Calculations on KGe3As3 (#55) with hybrid DFT (HSE06) yield a calculated minimum vertical gap between the valence and conduction bands of 1.77 eV. With hybrid DFT (HSE06), we obtain for Zn2TeS (#8) a calculated minimum vertical gap between the valence and conduction bands of 2.15 eV. With r2SCAN+rVV10, we obtain for Rb2SiAs2 (Ibam) a calculated minimum vertical gap between the valence and conduction bands of 1.81 eV. Calculations on ZrMgO3 (#161) with hybrid DFT (HSE06) yield a calculated minimum vertical gap between the valence and conduction bands of 6.46 eV. With hybrid DFT (HSE06), we obtain for K2Ge2O5 (#9) a calculated minimum vertical gap between the valence and conduction bands of 4.90 eV, a crystal density of 3.26 g/cm3 and a ΔE vs. competing phases of 4 meV per atom. Calculations on Na3AlP2 (Ibam) with hybrid DFT (HSE06) yield a calculated minimum vertical gap between the valence and conduction bands of 2.32 eV, a crystal density of 1.95 g/cm3 and a ΔE vs. competing phases of -67 meV per atom. Experimentally, Na3AlP2 (Ibam) has a density of 1.94 g/cm³ (orthorhombic, X-ray density). Calculations on NaAlP2S6 (Fdd2) with hybrid DFT (HSE06) yield a calculated minimum vertical gap between the valence and conduction bands of 3.77 eV. With HSE06+D3, we obtain for CdHg3Te4 (#215) a calculated minimum vertical gap between the valence and conduction bands of 0.44 eV, a calculated fundamental gap including spin–orbit effects of 0.14 eV, a crystal density of 7.60 g/cm3 and a ΔE vs. competing phases of 3 meV per atom. With hybrid DFT (HSE06), we obtain for YGd3O6 (#148) a calculated minimum vertical gap between the valence and conduction bands of 5.52 eV. Calculations on Zn2AsN3 (#36) with hybrid DFT (HSE06) yield a calculated minimum vertical gap between the valence and conduction bands of 3.15 eV and a calculated fundamental gap including spin–orbit effects of 3.03 eV. Calculations on KBiO2 (C2/c) with hybrid DFT (HSE06) yield a calculated minimum vertical gap between the valence and conduction bands of 2.72 eV and a calculated fundamental gap including spin–orbit effects of 2.69 eV. With HSE06+D3, we obtain for SiAs4Se8 (F-43m) a calculated minimum vertical gap between the valence and conduction bands of 1.80 eV, a calculated fundamental gap including spin–orbit effects of 0.99 eV, a crystal density of 5.14 g/cm3 and a ΔE vs. competing phases of 52 meV per atom. Calculations on delafossite ScAgO2 with hybrid DFT (HSE06) yield a calculated minimum vertical gap between the valence and conduction bands of 4.16 eV. With hybrid DFT (HSE06), we obtain for BiB3O6 (#5) a calculated minimum vertical gap between the valence and conduction bands of 5.84 eV and a calculated fundamental gap including spin–orbit effects of 4.79 eV. Experiment gives BiB3O6 (C2) a band gap of 4.55 eV (single crystal). Calculations on Hf2Lu2O7 (#12) with hybrid DFT (HSE06) yield a calculated minimum vertical gap between the valence and conduction bands of 5.97 eV and a calculated fundamental gap including spin–orbit effects of 5.75 eV. With hybrid DFT (HSE06), we obtain for CuAu-ordered GaCuTe2 a calculated minimum vertical gap between the valence and conduction bands of 0.73 eV and a crystal density of 5.84 g/cm3. Experimentally, GaCuTe2 (chalcopyrite, I-42d) has a band gap of 1.23 eV and a density of 5.99 g/cm³.